NaH (space group Fm-3m) by PET-OMat-S (machine-learned potential) -> volume 14.1 Å³/atom [experiment: volume 14.53 Å³/atom (diffraction)]
ZrTaCN (space group P3m1) by WC -> density of states within about 0.2 eV of the Fermi level 0.714 states/eV per atom, mean Fermi velocity 2.966 10⁵ m/s